DFT results

Sn3PO4F3 in P1; DFT-HSE06; theoretical width of the largest electronic gap close to EF 4.923 eV; theoretical occupied-unoccupied gap 4.923 eV [lab value: Sn3PO4F3 (R3): optical gap = 4.31 eV (at room temperature, by diffuse reflectance, on a powder)]
beta-germanium(IV) nitride in #176, Cu substitutional on Ge, 1 in 18; CAM-B3LYP (remark: doubtful); theoretical width of the largest electronic gap close to EF 4.040 eV
In2Ga3Al2P7 in #160, Tl substitutional on In (site 1 of 2), 16.7% Tl; mTASK; theoretical width of the largest electronic gap close to EF 2.121 eV; theoretical occupied-unoccupied gap 2.121 eV
SrCaH2B5O10Cl in P1, Si substituting for B (site 5 of 5), 1 in 10; DFT-PBEsol; theoretical width of the largest electronic gap close to EF 3.233 eV; theoretical occupied-unoccupied gap 0.717 eV
CaZn2O3 in #156; DFT-HSE06; theoretical width of the largest electronic gap close to EF 2.794 eV; theoretical occupied-unoccupied gap 2.794 eV
Li2ScRhO4 in P2/m, Cd substituting for Li (site 2 of 2), 1 in 8; DFT-PBEsol (remark: doubtful: the moment doesn't fit the electron count, so bands are partly filled on this k-mesh); theoretical width of the largest electronic gap close to EF 1.097 eV; theoretical occupied-unoccupied gap 0.000 eV
CuGa5Te8 in #5, neutral missing Te atom (site 3 of 4), 42-atom cell; DFT-HSE06; theoretical width of the largest electronic gap close to EF 0.951 eV; theoretical occupied-unoccupied gap 0.951 eV
Ga3AlAs4 in R3m, neutral As vacancy (site 7 of 8), 48-atom cell; DFT-HSE06 (remark: doubtful: the k-points may have missed a band edge, or a crossing of bands); theoretical width of the largest electronic gap close to EF 0.414 eV [lab value: Ga0.75Al0.25As (alloy, F-43m): band gap = 1.81 eV (film, 300 K, direct, reflectivity)]
NaSrVF6 in #149, neutral Sr self-interstitial, 27-atom cell; DFT-PBEsol; theoretical width of the largest electronic gap close to EF 4.827 eV; theoretical occupied-unoccupied gap 0.000 eV
wurtzite GaAs in P63mc, Cl substituting for As, 1 in 24; DFT (LDA); theoretical width of the largest electronic gap close to EF 0.226 eV; theoretical occupied-unoccupied gap 0.000 eV [lab value: GaAs (phase not stated): band gap = 1.43 eV (low-temperature grown)]
Mg2SiO4 (dimagnesium silicate) in #164; DD-r2SCANH; theoretical width of the largest electronic gap close to EF 8.969 eV; theoretical occupied-unoccupied gap 8.969 eV [lab value: Mg2SiO4 (forsterite, Pnma): band gap = 7.8 eV]
K3MoO3F3 in #146, Cl substitutional on O, 1 in 12; DFT-HSE06; theoretical width of the largest electronic gap close to EF 2.884 eV; theoretical occupied-unoccupied gap 2.690 eV; net μ_spin per cell 1 Bohr magnetons